First-principles data

Crystal  Space group  System  lab value  Theory  Remark  Result
SiO2  C2/m  As substituting for Si (site 1 of 3), 1 in 12  undoped SiO2 (quartz, P3121): band gap 9.0 eV (approximate)  HSE06  -  calculated largest E<sub>g</sub> near the Fermi energy 2.558 eV; calculated highest occupied to lowest unoccupied eigenvalue gap 2.449 eV; net spin magnetic moment per cell 1 μ_B; maximum atom-resolved spin moment 0.224 μ_B
CaZrO<sub>3</sub>  No. 148  (0001) surface plane, thickness t = 10.1 Å  -  HSE12s  doubtful: it includes the strain energy of another functional's geometry  surface energy σ 0.92 J m⁻²
Na2Li2SrP2  R-3m  (11-20) surface, 4.4 Å film  -  HSE12s  doubtful: it includes the strain energy of another functional's geometry  surface energy σ 0.57 J m⁻²
InGa<sub>3</sub>ScAlN<sub>6</sub>  No. 146  -  -  r2SCAN  -  ρ 5.379 g/cm^3; mean NN distance 1.949 angstrom; a-axis lattice constant 5.721 angstrom; length of lattice vector c 15.68 angstrom; mean interatomic distance between aluminum and its 4 nearest neighbouring atoms 1.879 angstrom; mean interatomic distance between scandium and its 4 nearest neighbouring atoms 2.089 angstrom
WIr3Co2  C2/m  (110) surface, 7.6 Å film  -  PBEsol  -  surface energy σ 3.32 J m⁻²
wolframite-type NiMoO<sub>4</sub>  -  Ta-on-Mo substitution, 1 out of 4  undoped NiMoO4 (P2/c): band gap 1.7 eV (polycrystal, 295 K, optical reflectance edge)  HSE06  doubtful  calculated largest E<sub>g</sub> near the Fermi energy 1.402 eV; net spin magnetic moment per cell 7 μ_B
FeSi2  P4/mmm  (001) surface, 10.2 Å film  bulk FeSi2 (β, Cmce): band gap 0.85 eV (direct)  PBEsol  -  calculated energy band gap 0.00 eV
ScRhZn<sub>4</sub>  No. 216  Nb-on-Sc substitution, 1 out of 4  -  DD-r2SCANH  -  calculated highest occupied to lowest unoccupied eigenvalue gap 0.000 eV; net spin magnetic moment per cell 2 μ_B; maximum atom-resolved spin moment 1.225 μ_B
antiperovskite Sr<sub>3</sub>SnO  No. 221  -  -  AM05  -  average volume per atom 26.8 Å3/atom
MgZr2  C2/m  (10-11) surface, 13.7 Å film  -  HSE06  doubtful: it includes the strain energy of another functional's geometry  surface energy σ 1.53 J m⁻²
Ti<sub>2</sub>ZrS<sub>3</sub>Se<sub>3</sub>  No. 146  -  -  rev-vdW-DF2  -  density of states N(E) averaged over approximately E<sub>F</sub> ± 0.4 eV 0.293 states/eV per atom
Hg<sub>2</sub>SrZnO<sub>4</sub>  No. 10  -  -  HSE06  -  average volume per atom 16.7 Å3/atom
CsNaSb  No. 139  -  -  r2SCAN+rVV10  -  calculated energy band gap 0.22 eV
CaMgPt<sub>2</sub>Al<sub>2</sub>  No. 164  (10-10) surface plane, thickness t = 11.4 Å  -  r2SCAN  doubtful  density of states N(E) averaged over approximately E<sub>F</sub> ± 0.2 eV 0.470 states/eV per atom
Ag<sub>3</sub>Ga<sub>2</sub>  No. 148  (0001) surface plane, thickness t = 10.7 Å  -  r2SCAN+SOC  -  density of states N(E) averaged over approximately E<sub>F</sub> ± 0.2 eV 0.275 states/eV per atom
RbIn<sub>4</sub>I<sub>5</sub>  No. 87  -  -  PBEsol  without LO-TO splitting  highest-frequency Γ mode without LO–TO splitting 112 cm-1
SrCo<sub>2</sub>GeN  No. 63  (100) surface plane, thickness t = 3.9 Å  -  HSE06  -  work function 3.29 eV
RhPdAs  -  (100) film, thickness t ≈ 8 Å (ordered-cell indices), Cu substitution at the outermost Rh sites  -  r2SCAN  -  density of states N(E) averaged over approximately E<sub>F</sub> ± 0.2 eV 0.495 states/eV per atom
Ba<sub>3</sub>Lu<sub>4</sub>O<sub>9</sub>  No. 146  -  band gap 5.64 eV (powder, diffuse reflectance)  PBEsol  -  calculated energy band gap 3.41 eV
NbSi<sub>7</sub>C<sub>8</sub>  No. 115  neutral Si vacancy defect (site 3 of 3), 64-atom cell, chemical potentials of the pure elements  -  r2SCAN  -  formation enthalpy 4.49 eV
Ca2Pd2Si  Fdd2  Ta substituting for Ca, 1 in 12  -  HSE06  -  energy of substitution 3.51 eV
Pt3Au2  P-3m1  neutral C interstitial, 35-atom cell  -  PBEsol  -  density of states N(E) averaged over approximately E<sub>F</sub> ± 0.4 eV 0.783 states/eV per atom
WTiO<sub>4</sub>  No. 18  (100) surface plane, thickness t = 9.3 Å  -  PBEsol  -  electron affinity χ 5.09 eV
graphite (C)  P63/mmc  -  a = 2.461, c = 6.703 Å (graphite)  r2SCAN+rVV10  -  a-axis lattice constant 2.456 angstrom; length of lattice vector c 6.628 angstrom
Zn<sub>7</sub>S<sub>3</sub>Te<sub>4</sub>  No. 44  neutral S vacancy defect (site 1 of 2), 28-atom cell, chemical potentials of the pure elements  -  WC  doubtful: it includes the strain energy of another functional's geometry  formation enthalpy 3.69 eV
CuBiO<sub>3</sub>  -  (100) film, thickness t ≈ 10 Å (ordered-cell indices), Sb substitution at the outermost Bi sites  -  HSE12  doubtful: this k-mesh is coarse for a metal  work function 6.26 eV
Y5PtZn4  P4/mmm  (101) surface, 13.8 Å film  -  HSEsol  -  work function 3.45 eV
Ba<sub>4</sub>Hf<sub>3</sub>O<sub>10</sub>  No. 139  Pb-on-Ba substitution (9-fold site), 1 out of 8  -  PBEsol  -  energy of substitution 3.81 eV
RuFeIr3  -  (001) film, about 10 Å thick (on the ordered crystal's own axes)  -  vdW-DF-C09  -  density of states N(E) averaged over approximately E<sub>F</sub> ± 0.2 eV 1.151 states/eV per atom; electron spin polarization in an energy window around E<sub>F</sub> 3.74 %; maximum atom-resolved spin moment 1.995 μ_B
YNiGe2  Cmcm  (100) surface, 4.0 Å film  -  r2SCAN  -  work function 4.03 eV
SrAl  No. 166  (11-20) surface plane, thickness t = 6.7 Å  -  r2SCAN  -  mean NN distance 2.956 angstrom; slab thickness between the outermost nuclei 4.562 angstrom; min. internuclear distance 2.539 angstrom
InGaSe<sub>3</sub>  No. 36  sheet, layer number N = 1  -  r2SCAN+D3(BJ)  -  valence band maximum below the vacuum level 6.44 eV